DFT-HSE06 gives stishovite (silicon dioxide) a calculated smallest direct gap of 6.894 eV. Experimentally, it has an optical gap of 8.75 eV (single crystal, 290 K, optical absorption threshold).
DFT-PBEsol predicts that titania-II (Pbcn, no. 60) ([001] axis strained uniaxially by -1.5%) (remark: without LO-TO splitting) has a top optical phonon of 809 cm⁻¹. Measurements on unstrained TiO2 (rutile, P42/mnm) find a highest zone-centre phonon of 826 cm⁻¹ (Raman).
PET-MAD-S 1.6 (machine-learned potential) predicts that NaMgAs (P4/nmm) (+1.5% uniaxial strain along [001]) has a volume of 22.9 Å³ per atom. As measured, unstrained NaMgAs (P4/nmm) has a volume of 23.26 Å³/atom (diffraction).
DFT-PBEsol predicts that cubic GeSiO3 (Pm-3m, no. 221) has a bulk modulus of 240 GPa.
DFT (LDA) gives a free-standing 2D crystal of ZrSnTe4 a density of states within about 0.2 eV of the Fermi level of 0.341 states/eV per atom.
DFT (LDA) predicts that orthorhombic SnMoO5 (Amm2, no. 38) (10 GPa) (remark: doubtful) has a density of states within about 0.2 eV of the Fermi level of 0.163 states/eV per atom.
DFT-PBE predicts that cubic RbCl (rubidium chloride) (Pm-3m, no. 221) (-0.5% biaxial strain parallel to (110)) (remark: doubtful) has a hole mass (harmonic mean over directions) of 1.428 m_e.
DFT-PBEsol predicts that monoclinic Ga5ScN6 (Cm, no. 8) (constrained to the Ga5AlN6 lattice) has a mean distance to the nearest neighbour of 1.918 Å and a mean distance from the Sc site to its 4 nearest neighbours of 2.030 Å.